First-principles data

Within r²SCAN, DyCoGa (Pnma) is found to have a Drude plasma energy ħΩ_p of 2.36 eV, a √⟨v_F²⟩ of 2.51 ×10⁵ m/s, a ρ·λ of 24.1 ×10⁻¹⁶ Ω m², a minimum plasma frequency of 1.91 eV, a maximum plasma frequency of 2.78 eV and a ρλ along the most favorable axis of 18.4 ×10⁻¹⁶ Ω m². RbBe₄(BO₃)₃ (Pnma) was studied in r²SCAN, where its volume per atom equals 10.4 Å³/atom. When it is measured, the volume is 10.44 Å³/atom (295 K, diffraction). C₂₀H₁₈ (C2) was studied in r2SCAN+rVV10, where its formation energy from the elements equals 0.00 eV/atom. CsCo₂SbBr₈ (R3̄) was studied in r2SCAN+U+rVV10, where its per-atom electron population of the occupied Cs(5p) states equals 6.0, its band center ε_5p − E_VBM of occupied Cs states equals -6.82 eV, its per-atom electron population of the occupied Co(3d) states equals 7.3, its band center ε_3d − E_VBM of occupied Co states equals -3.48 eV, its per-atom electron population of the occupied Sb(5s) states equals 2.0 and its band center ε_5s − E_VBM of occupied Sb states equals -7.74 eV. Within HSE, Ba₂La₂ZnW₂O₁₂ (R3̄) is found to have a calculated energy band gap of 4.75 eV. Measurements on it find a band gap of 3.75 eV (powder, diffuse reflectance). Y₆InSi₂Se₃ (C2/m) was studied in r2SCAN+rVV10, where its maximum ρλ over the transport axes equals 74.8 ×10⁻¹⁶ Ω m². Within r2SCAN+rVV10, Cu2C4N2H3SCl (P-1) is found to have an electron effective mass m* of 3.60 m₀. Ba2Ga4Al (P21/m) was studied in r²SCAN, where its real permittivity ε′ at 633 nm equals 1.5 and its imaginary part of the dielectric function at 633 nm equals 31. Sr₄LaTe₅ (I4/mmm) was studied in r2SCAN+rVV10, where its real permittivity ε′ at 633 nm equals 4.9 and its imaginary part of the dielectric function at 633 nm equals 0.48. Within r2SCAN+rVV10, RbYMgTe₃ (P2₁/m) is found to have a Mg–Te nearest-neighbor distance of 2.72 Å, an Y–Te nearest-neighbor distance of 3.03 Å and a Rb–Te nearest-neighbor distance of 3.63 Å. Ca₃La₃Ni₄ (Amm2) was studied in r²SCAN, where its per-atom electron population of the occupied La(5d) states equals 2.5, its occupied La 5d band center relative to the Fermi level equals -1.77 eV, its per-atom electron population of the occupied La(4f) states equals 0.2, its occupied La 4f band center relative to the Fermi level equals -1.41 eV, its per-atom electron population of the occupied Ni(3d) states equals 9.0 and its occupied Ni 3d band center relative to the Fermi level equals -1.62 eV. Sc₆AuZn₃ (P2₁/m) was studied in r²SCAN, where its calculated energy band gap equals 0.00 eV.